Simulation summary

* BiU2ON [I-4m2]: r²SCAN heat of formation -1.93 eV/atom
* CaSn2O3 [Pnma]: r²SCAN heat of formation -1.95 eV/atom
* Mg3MnTe4 [P-4m2]: r2SCAN+rVV10 heat of formation -0.90 eV/atom
* KNdTe2 [R-3m]: r2SCAN+rVV10 heat of formation -1.68 eV/atom
* Ca2CoReO6 [P21/c]: r2SCAN+U heat of formation -2.43 eV/atom
* Sc2In3Al [Cmmm]: r²SCAN heat of formation -0.44 eV/atom
* CuAl5Te8 [P-42m]: r2SCAN+rVV10 heat of formation -0.48 eV/atom
* Zr5Sn3 [P63/mcm]: r²SCAN heat of formation -0.63 eV/atom; vs experimental value: formation enthalpy = -569.6 kJ/mol (direct synthesis calorimetry)
* Mn3Fe [Immm]: r2SCAN+rVV10 heat of formation 0.04 eV/atom
* PrAsO4 [I41/amd]: r²SCAN heat of formation -2.55 eV/atom
* double perovskite K2NaGaF6: r²SCAN heat of formation -3.09 eV/atom
* BaPr2PdO5 [P4/mbm]: r²SCAN heat of formation -2.85 eV/atom
* ZnGaAlS4 [I-4]: HSE06 heat of formation -1.01 eV/atom
* ScNbO2(SeO3)2 [P21/c]: HSE06 heat of formation -1.92 eV/atom
* B20 MnSi [P213]: r2SCAN+rVV10 heat of formation -0.37 eV/atom; vs experimental value: formation enthalpy = -14.48 kcal/mol (298 K)
* Ti2GaN MAX phase: r2SCAN+rVV10 heat of formation -1.37 eV/atom